| Crystal | Symmetry | Case | Theory | Remark | Result | lab value |
|---|---|---|---|---|---|---|
| CuSe₂O₅ | C2/c, #15 | - | PBE0 | not the ground state | maximum spin magnetic moment on a single atom 0.733 μ_B | ordered moment 0.52 μB (monoclinic, single crystal, for Cu, 6 K, single-crystal neutron diffraction) |
| CdMnTe₂ | P4/mmm, #123 | - | HSE06 | not the ground state | maximum spin magnetic moment on a single atom 4.560 μ_B | - |
| Li₂CdMn₃O₈ | R3̄m, #166 | +3% biaxial strain in the (11-20) plane | PBE | - | maximum spin magnetic moment on a single atom 2.513 μ_B; energy relative to the unstrained structure 11.27 meV per atom; half-trace of the in-plane stress tensor (compression negative) 5.099 GPa | - |
| LaFe₂SbO₆ | R32, #155 | on the lattice of LaSc2SbO6 | PBE | - | maximum spin magnetic moment on a single atom 3.693 μ_B | - |
| Mn6CoHgO12 | R-3 | - | PBE+U | - | maximum spin magnetic moment on a single atom 3.950 μ_B | - |
| SrFe₄O₇ | C2/c, #15 | - | PBE+U | - | maximum spin magnetic moment on a single atom 4.170 μ_B | - |
| CaMnO₃ | R3̄, #148 | - | PBEsol+U | - | maximum spin magnetic moment on a single atom 2.849 μ_B | CaMnO3 (perovskite, Pnma): ordered moment 2.7 μB (for Mn, 97% of Mn as Mn4+) |
| AgZnCoF₆ | P3̄1c, #163 | - | PBE+U | - | maximum spin magnetic moment on a single atom 2.890 μ_B | - |
| Fe₂PdZn | P4/mmm, #123 | - | WC | not the ground state | maximum spin magnetic moment on a single atom 2.633 μ_B | - |
| NaCrF₄ | P2₁/c, #14 | - | PBE+U | - | maximum spin magnetic moment on a single atom 2.900 μ_B | - |
| VSnS₄ | P3m1, #156 | -1.5% biaxial strain in the (0001) plane | LDA | - | maximum spin magnetic moment on a single atom 1.237 μ_B | - |
| CrSiTe₃ | R3̄, #148 | - | LDA (VWN) | - | maximum spin magnetic moment on a single atom 3.027 μ_B | ordered moment 2.8 μB (rhombohedral van der Waals layered, single crystal, for Cr, 2 K, isothermal magnetization) |